First-principles data

Formula & Space group & System & Method & Remark & Result & experiment \\
\hline
B1 silver chloride & - & +2.4% biaxial strain in the (111) plane, other dimensions held & DFT (PBE) & without LO-TO splitting & highest phonon wavenumber at q = 0 (without LO–TO splitting) 71 cm⁻¹ & unstrained AgCl (Fm-3m): highest zone-centre phonon 119 cm⁻¹ (25 K, far-infrared reflection) \\
Ca2AsCl & P3m1 & - & DFT (PBEsol) & - & elastic constant C33 66.95 GPa; elastic constant C44 3.77 GPa & - \\